NbMo3S7Se [P3m1], +1% biaxial strain in the (0001) plane | GFN1-xTB (tight binding) (remark: doubtful: it relaxed to a cell whose proportions differ from the given one's by over 8%) | volume per atom: 17.9 A^3/atom
rhombohedral Al1 Bi2 Fe1 O6 [R3, #146] | PBE+U | direction-averaged hole mass mh (harmonic mean): 1.849 mₑ | maximum local spin moment: 3.915 Bohr magnetons
monoclinic Hf1 S2 Se2 Sn1 [P2/m, #10] | DFT-LDA | minimum optical phonon frequency ω_min at the Γ point (imaginary modes negative): 42.29 1/cm
NaFeO2 [C2/m] | PW91+U | magnetic moment per atom: 0.00 μB/atom; vs measured: NaFeO2 (R-3m): saturation moment per atom = 1.25 μB (in a saturating field, pulsed-field magnetization to 25 T)
trigonal S1 Se3 Sn1 Zr1 [P3m1, #156], under biaxial strain of -1.2% in the (0001) plane | rev-vdW-DF2 | volume per atom: 24.7 A^3/atom
chalcopyrite beryllium silicon nitride [I-42d, #122], ε_[001] = -0.8%, uniaxial | GGA-PBE | direction-averaged hole mass mh (harmonic mean): 0.776 mₑ
Al5SbAs4 [R3m] | MACE-MPA-0 (machine-learned potential) (remark: without LO-TO splitting) | maximum zone-center phonon frequency (no LO-TO splitting): 357 1/cm
monoclinic I6 K5 Rb1 [C2/m, #12] | GGA-PBEsol | minimum optical phonon frequency ω_min at the Γ point (imaginary modes negative): 38.93 1/cm
rhombohedral calcium chloride (CaCl2) [R-3m, #166], using the CdCl2 cell parameters | DFT-LDA | direction-averaged hole mass mh (harmonic mean): 1.047 mₑ
orthorhombic Ca3 P4 Zn4 [Immm, #71] | GGA-PBEsol | density: 4.196 g/cm^3 | nearest-neighbor distance averaged over all atoms: 2.559 angstrom | a: 3.863 angstrom | unit cell dimension b: 7.979 angstrom | c: 12.98 angstrom | average distance from the P site to its first coordination shell: 2.649 angstrom
rhombohedral C1 Ge4 Hf1 Si4 [R3m, #160], under an applied pressure of 2.5 GPa | GGA-PBEsol | calculated band gap: 0.00 eV
Hg4S2SeTe [P3m1], P3m1 order with 20% unlike pairs | GGA-PBEsol | density: 7.798 g/cm^3 | nearest-neighbor distance averaged over all atoms: 2.608 angstrom | a: 4.316 angstrom | c: 28.32 angstrom
orthorhombic copper selenophosphate (Cu3PSe4) [Pmn21, #31], under biaxial strain of -1% in the (100) plane | r²SCAN | longest Se–neighbour distance in the first coordination sphere: 2.439 angstrom | relative change in the (100) interplanar spacing: 0.887 %
cubic titanium (Ti) [Fm-3m, #225] | GFN1-xTB (tight binding) | Hill shear modulus: 60.70 GPa | VRH-averaged elastic modulus E: 160.7 GPa | ΔE vs. HCP: -11.79 meV per atom | Hill-averaged Poisson ratio: 0.324 | longitudinal wave velocity of the polycrystalline aggregate: 7.333 km/s | vt (polycrystal): 3.745 km/s; vs measured: Ti (P63/mmc): shear modulus = 43.99 GPa (polycrystal, 293 K, resonant ultrasound spectroscopy), longitudinal speed of sound = 6100 m/s (typical value), transverse speed of sound = 3125 m/s (298 K); Ti (α hcp, P63/mmc): Poisson's ratio = 0.32; Ti (α, hcp, P63/mmc): Young's modulus = 116 GPa (annealed)
MgZnO2 [R3m] | rigid-ion Morse (force field) (remark: without LO-TO splitting) | maximum zone-center phonon frequency (no LO-TO splitting): 647 1/cm
SrTiO3 [P4mm] | r²SCAN (remark: without LO-TO splitting) | maximum zone-center phonon frequency (no LO-TO splitting): 540 1/cm; vs measured: SrTiO3 (cubic perovskite, Pm-3m): highest zone-centre phonon = 546 cm⁻¹ (earlier experimental reports)